DFT results

[r2SCAN] cubic Hf₃ON₃ [Pm3̄m]: ΔR between polarizations at 633 nm = 0 points, average interband ε2 from 800 to 2500 nm = 7.8, mean absorption cross section per unit volume of a small sphere in water at wavelengths from 700 to 1350 nm = 26.1 μm² per μm³, mean absorption cross section per unit volume of a small sphere in water at wavelengths from 400 to 700 nm = 12.4 μm² per μm³
[PBEsol] tetragonal IrLi₄ [I4/m]: magnetic moment per atom = 0.00 Bohr magnetons per atom
[r2SCAN] orthorhombic Be₂ZnS₃ [Fdd2]: magnetic moment per atom = 0.00 Bohr magnetons per atom
[r2SCAN] monoclinic V₅P₉ [Cm]: magnetic moment per atom = 0.00 Bohr magnetons per atom
[r2SCAN+rVV10] orthorhombic BiSc₂Te [Pbcm], (211) surface: surface energy σ = 0.99 J m-2
[QSGW] GeSi5 [I-4m2]: theoretical bandgap energy = 1.41 eV
[r2SCAN] orthorhombic Ga₂RuMoSi₂ [F222]: theoretical bandgap energy = 0.99 eV
[rev-vdW-DF2] Ca2BiO [I4/mcm]: cell volume per atom = 24.6 Å³ per atom
[r2SCAN] hexagonal ReWSi₂ [P6̄m2], (112̄1) surface: surface energy σ = 2.77 J m-2
[r2SCAN] rhombohedral SnGe₃Te₄ [R3m]: r2SCAN λep at a hole doping of 0.1 h⁺/atom = 0.46, logarithmic average phonon frequency ω_log at 0.1 holes per atom in r2SCAN = 8.1 meV, anisotropic Tc at a doping of 0.1 holes per atom (r2SCAN) = 0.9 K, superconducting Tc at 0.1 holes/atom (r2SCAN) = 0.7 K
[Boltzmann equation in r2SCAN] orthorhombic SnHfO₄ [Cmmm], temperature: 300: average κL (r2SCAN, 300 K) = 32.9 W m-1 K-1, lowest directional κL at 300 K (r2SCAN, phonon BTE) = 25.29 W m-1 K-1, max-to-min anisotropy ratio of the phonon thermal conductivity at 300 K from r²SCAN BTE calculations = 1.84, average frequency-normalised phonon linewidth at 300 K (Boltzmann transport, r2SCAN) = 1.04 %, wave-like tunneling fraction of the lattice thermal conductivity at 300 K from the Boltzmann transport equation with r2SCAN = 0.95 %
[optB86b-vdW] 1T-GeS₂: cell volume per atom = 19.8 Å³ per atom [lab value: GeS2 (I-42d): volume = 22.88 Å³/atom (diffraction)]
[r2SCAN] orthorhombic Y₃Ge₇ [Cmmm]: crystal density = 6.23 g/cm³, energy above the convex hull of competing phases = 84 meV/atom, E_coh per atom = 4.49 eV/atom, DOS at EF = 0.33 per eV per atom
[r2SCAN+rVV10] Zn4In15GaO4N16 [P1]: crystal density = 6.70 g/cm³, energy above the convex hull of competing phases = 40 meV/atom, E_coh per atom = 3.88 eV/atom, DOS at EF = 0.00 per eV per atom
[the Bethe-Salpeter equation for an X-ray absorption spectrum (on r2SCAN's bands)] triclinic NOAsF₆ [P1]: BSE-calculated cross-section σ at the first peak of the oxygen K-edge NEXAFS spectrum = 9.93 Mb
[r2SCAN] hexagonal Zn₂Nb [P6₃/mmc]: magnetic moment per atom = 0.00 Bohr magnetons per atom
[r2SCAN+U] rhombohedral TaFeCdCaO₆ [R3]: G-modulus = 79 GPa, Young's modulus of elasticity = 206 GPa
[HSE06 with independent particles] triclinic Nb₃La₃Ca₂O₁₄ [P1], wavelength: 193: α at 193 nm based on the HSE06 electronic structure = 68.14 per μm, independent-particle optical dielectric constant from the HSE06 band structure = 4.11, Abbe number from the HSE06 band structure = 31.6
[r2SCAN] pyrite PtP₂: bulk modulus = 192 GPa
[r2SCAN+rVV10] tetragonal AlInAg₂Te₄ [I4̄], (110) surface (remark: perhaps lowered by a distortion): surface energy σ = 0.59 J m-2
[AMSET without the carriers' screening of phonons (r2SCAN's bands fitted to HSE06's, with spin-orbit coupling)] half-Heusler SnCoTa, temperature: 300, bands: hse06, carriers: holes, doping: 19: Seebeck coefficient calculated with AMSET at 300 K and a hole concentration of 10¹⁹ cm⁻³ = 426 μV/K, AMSET power factor S²σ at optimal hole doping at 300 K = 77.7 μW/(cm K²), maximum p-type power factor along the best axis at 300 K from AMSET = 77.7 μW/(cm K²), p-type power factor anisotropy at 300 K (AMSET, best-axis peak over worst-axis value at the same doping) = 1.0, figure of merit zT at 300 K and optimal hole doping, using an assumed value of κl = 0.89
[B3LYP] tetragonal AlLiNaBTe₄ [I4̄]: cell volume per atom = 29.4 Å³ per atom
[HSE06] monoclinic Rb₃Ca₂W₂O₁₂As [C2/c], temperature: 300: lattice thermal conductivity along the c axis at 300 K (BTE, HSE06) = 0.88 W m-1 K-1
[r2SCAN+U] Ga2V3O8 [C2/c]: G-modulus = 71 GPa, Young's modulus of elasticity = 186 GPa